Computed values

## PtP2H2 in Fd-3m
HSE06 hybrid DFT results
calculated minimum vertical gap between the valence and conduction bands: 2.14 eV

## Hf2Ti2Ag3 in I4/mmm
r2SCAN meta-GGA results
calculated band-gap energy: 0.00 eV

## EuInBS4 in Ama2
r2SCAN+rVV10 results
cell volume per atom: 21.1 Å3/atom

## Cr2F5 (chromium(II,III) fluoride) in P-1
DFT (PBE) results
net spin moment: 0.00 Bohr magnetons per atom

## CsGaS2 in C2
r2SCAN meta-GGA results
cell volume per atom: 27.9 Å3/atom
measured: CsGaS2 (C2/c): volume 30.83 Å³/atom (diffraction)

## Gd2MnTiO6 in P21/c
DFT (PBE) results
net spin moment: 0.90 Bohr magnetons per atom

## PdCl2 (palladium chloride) in Immm
HSE06+D3 results
cell volume per atom: 23.1 Å3/atom
measured: PdCl2 (Pnnm): volume 23.33 Å³/atom (diffraction)

## Li2HfMoO4 in I-4m2
r2SCAN meta-GGA results
site magnetic moment (max.): 1.06 μB
magnetization: 0.27 T
Fermi-level spin polarization magnitude: 40 %
magnetic energy difference ΔE = E_other − E_FM (lowest-energy other order): 0.0 meV per magnetic atom

## LiOsB in Fddd
r2SCAN meta-GGA results
enthalpy of formation: -0.18 eV atom⁻¹

## K2SnO3 in Cmc21
r2SCAN+rVV10 results
crystal density: 3.94 g cm⁻³
signed distance to the hull of all other phases (positive above): 16 meV atom⁻¹
cohesive energy: 4.14 eV atom⁻¹
measured: K2SnO3 (Pnma): density 3.83 g/cm³ (X-ray density, X-ray diffraction)

## HgThTe in P4/nmm
r2SCAN+rVV10 results
cell volume per atom: 28.4 Å3/atom

## T2-MgAl2C2 in P-3m1
DFT (PBE) results
calculated minimum vertical gap between the valence and conduction bands: 2.92 eV

## Ba2ZnO3 in R-3, nonmagnetic calculation
r2SCAN+U results
enthalpy of formation: -2.35 eV atom⁻¹

## KBiClF6 in Cm
DD-RSH-CAM with spin-orbit coupling results
calculated E_g^dir − E_g (DD-RSH-CAM): 0.00 eV

## Cs3(TeO3)I in R3m
r2SCAN meta-GGA results
enthalpy of formation: -1.62 eV atom⁻¹

## SrSnSe2 in P21/m
vdW-DF-cx results
net spin moment: 0.00 Bohr magnetons per atom